First-principles data

DFT-PBEsol gives C₃Ta₂W in C2/m a unit-cell parameter a of 13.57 Å, a b-axis lattice constant of 3.120 Å, a lattice parameter c of 6.222 Å, a ρ of 15.05 g/cm3, a mean NN distance of 2.194 Å and a cell angle beta (conventional cell) of 103.1 degrees.
DFT-PBEsol predicts that HfO₆SnSr₂ in P4/mmm (external pressure of 2.5 GPa) has a volume of 13 Å³/atom.
PBE+D3(BJ) predicts that high quartz (silica) has a volume of 14 Å³/atom. As measured, it has a volume of 13.23 Å³/atom (diffraction).
DFT-PBE predicts that AgCu3Ni2Sn2 in Amm2 (-1.5% biaxial strain in the (010) plane) has a longest Sn–X distance (X = first-shell neighbor) of 2.916 Å and a strain component in the direction normal to (010) of 2.137 %.
DFT-PBEsol gives ordered SnS₀.₅SeTe₀.₅ in P3̄m1 an average DOS within approximately ±0.4 eV of the Fermi level of 0.473 states/eV per atom.
DFT-PBE gives CaCuO₂ in P4/mmm (remark: doubtful: it includes the strain energy of another functional's geometry) a heat of formation of -1.7 eV/atom.
DFT-r2SCAN predicts that B₄CoFe₃ in Pm (-2% strain applied along the [001] axis) has a volume of 8 Å³/atom.
DFT-PBEsol predicts that Ce₂Cl₂MnN₂ in I4/mmm (+3% strain applied along the [001] axis) has a unit-cell parameter a of 3.719 Å, a lattice parameter c of 16.60 Å, a ρ of 6.281 g/cm3, a mean NN distance of 2.369 Å, a minimum distance from N to its nearest neighbors of 1.859 Å and a longest N–X distance (X = first-shell neighbor) of 1.859 Å.
DFT-HSE06 predicts that hexagonal gadolinium oxide (remark: doubtful: the k-points may have missed a band edge, or a crossing of bands) has a calculated band gap of 5.6 eV. Experiment gives Gd2O3 (bixbyite, Ia-3) a band gap of 5.3 eV.
DFT-PBEsol gives K₄P₂Zn in C222₁ (+3% (001) biaxial strain) a volume of 32 Å³/atom. As measured, unstrained K4P2Zn (R-3m) has a volume of 34.53 Å³/atom (diffraction).
rSCAN predicts that AgAsO₃ in R3m has a calculated minimum direct energy gap of 1.038 eV.
B3LYP gives ordered Si₀.₆₂₅Ge₀.₃₇₅ in P4̄3m (biaxially strained by -3% in the (110) plane, cell otherwise fixed) a calculated band gap of 1.3 eV.